DFT results

Rh5Pd4 (space group I4/mmm); r²SCAN; formation energy: 0.10 eV/atom
niobium disulphide (NbS2) (space group Pa-3); HISS; density of states within about 0.4 eV of the Fermi level: 0.551 states/eV per atom
BaSrScFeO6 (space group F-43m); PBEsol (remark: not the ground state); volume: 12.1 Å³/atom
Co4AgSn5 (space group P4/mmm); rev-vdW-DF2; density of states within about 0.2 eV of the Fermi level: 0.746 states/eV per atom; spin polarisation near the Fermi level: -47.55 %; largest spin moment on one atom: 0.634 μB
PbVF6 (space group R-3), at the lattice parameters of PbMoF6; r²SCAN; net magnetic moment: 0.12 μB/atom
VPd7 (space group I4/mmm), +3% biaxial strain in the (110) plane, other dimensions held; r²SCAN; mean distance to the nearest neighbour: 2.732 Å; shortest distance from V to its first shell of neighbours: 2.720 Å; longest distance from V to its first shell of neighbours: 2.848 Å
Mn2CoGe (space group P4/mmm), (001)-plane biaxial strain: +1.5%; HSE12 (remark: doubtful: it relaxed to a cell whose proportions differ from the given one's by over 8%); net magnetic moment: 2.62 μB/atom; vs lab value: unstrained Mn2CoGe (F-43m): saturation moment per atom = 0.7475 μB (polycrystal, 5 K, SQUID)
ZrNbGaC (space group P-6m2); r²SCAN; bulk modulus: 163 GPa
LaOs2In2B (space group P4/mmm); LAK; density of states within about 0.2 eV of the Fermi level: 0.321 states/eV per atom
KZn4P3 (space group R-3m); PBEsol+D3(BJ); bulk modulus: 65 GPa
CaGa2 (space group P6/mmm); LDA; volume: 20.6 Å³/atom
MnFe3Co3Pt (space group Pmm2), (010)-plane biaxial strain: +1.6%; MACE-MPA-0 (machine-learned potential); energy relative to the unstrained cell: 6.235 meV/atom; mean in-plane stress, positive in tension: 4.881 GPa